DFT results

Q: What does WC give for MnNbP2 (P-3m1) (4.5 GPa)?
A: The mean density of states in a window of roughly ±0.2 eV centred on E_F is 0.550 states/eV per atom, the average v_F is 3.175 10⁵ m/s, the spin polarisation near the Fermi level is -9.13 % and the largest local spin magnetic moment μ_spin is 1.935 μB.

Q: What does PBE give for Br2ClIn3 (P-6m2)?
A: The hole conductivity effective mass (directional harmonic mean) is 0.230 m0.

Q: What does PBEsol give for an atomically thin sheet of InS (+1.5% in-plane biaxial strain)?
A: The mean distance to the closest neighbouring atom is 2.531 Å, the out-of-plane distance between the outermost atoms is 5.093 Å, the minimum first-shell distance around In is 2.531 Å and the maximum distance from In to its first-shell neighbors is 2.781 Å.

Task: estimate the PW91 result for HgSe2Zn (P3m1) (uniaxial [1-100] strain of +1.2%).
Answer: mean atomic volume 27.5 A^3/atom

Q: What does PBEsol give for Ni7Pt (C2/m)?
A: The E_f is -0.02 eV atom⁻¹.

Task: estimate the PBE result for C3O8Si (P3m1).
Answer: mean atomic volume 15.6 A^3/atom

Q: What does PBE give for AlMn3 (Fm-3m) (remark: not the ground state)?
A: The D_calc is 6.882 g/cc, the mean distance to the closest neighbouring atom is 2.468 Å, the a is 5.699 Å and the mean distance between the manganese site and the 8 closest atoms is 2.468 Å.
Measurements on AlMn3 (Fm-3m) find a = 5.79 Å (film, 50 nm, X-ray diffraction).

Q: What does r2SCAN give for Li2NbO6Ta (R3) (4.5 GPa)?
A: The hole conductivity effective mass (directional harmonic mean) is 2.181 m0.

Task: estimate the PBEsol result for MgCd2Te3 (P3m1) (+1.2% uniaxial strain along [11-20]).
Answer: mean atomic volume 34.1 A^3/atom

Q: What does PBEsol give for cubic AlLaO3 (+3% isotropic strain within the (111) plane)?
A: The min. optical phonon freq. at Γ (imag. as negative) is 99.35 1/cm.

Task: estimate the PET-OMat-S (machine-learned potential) result for AlBiCu6 (Pmm2).
Answer: bulk modulus K 96 GPa

Task: estimate the r2SCAN result for Ga2PAs (P3m1) (at 4.5 GPa).
Answer: mean atomic volume 20.7 A^3/atom

Task: estimate the PBE+U result for A-site-ordered BaLaMn2O6.
Answer: magnetic moment per atom 0.70 μ_B/atom
Experiment gives it a saturation moment per atom of 0.6 μB (A-site ordered perovskite, tetragonal, in 5 T field, magnetization).

Q: What does TPSS give for BiFe2LaO6 (R3) (-4.5% isotropic strain within the (11-20) plane)?
A: The largest local spin magnetic moment μ_spin is 3.690 μB.

Task: estimate the PBEsol result for ZnMnS2 (R3m) (on the lattice of CdMnS2).
Answer: conduction-band effective mass 0.12 m0

Task: estimate the PET-OMat-S (machine-learned potential) result for CrHf2N3 (P-3m1) (+1.5% isotropic strain within the (0001) plane).
Answer: ΔE vs. the undeformed cell 6.283 meV/atom and average in-plane normal stress (+ tensile, − compressive) 6.063 GPa

Q: What does MACE-MPA-0 (machine-learned potential) give for Rb2Ca2AsSb (P4mm)?
A: The bulk modulus K is 22 GPa.

Task: estimate the PBEsol result for Al2Mg (Cmcm) (remark: doubtful: it includes the strain energy of another functional's geometry).
Answer: energy per atom referenced to the I4/mmm atomic arrangement -1.657 meV/atom

Q: What does LDA give for HfZrO4 (P21/m) (remark: doubtful)?
A: The hole conductivity effective mass (directional harmonic mean) is 1.849 m0.

Q: What does PBE give for P6PbSn2Zn3 (P-4m2)?
A: The stiffness matrix element C44 is 47.38 GPa.

Q: What does PET-OMAD-S (machine-learned potential) give for Si2TaTi (P-6m2)?
A: The min. optical phonon freq. at Γ (imag. as negative) is 145.4 1/cm.

Task: estimate the LDA result for Ga3InS4 (P3m1).
Answer: hole conductivity effective mass (directional harmonic mean) 0.348 m0

Task: estimate the MACE-MPA-0 (machine-learned potential) result for CoRh (P3m1) (remark: without LO-TO splitting).
Answer: highest Γ-point phonon frequency 253 1/cm

Q: What does PBE+U give for Cr3Nb5O21V (Cm)?
A: The mean atomic volume is 13.6 A^3/atom.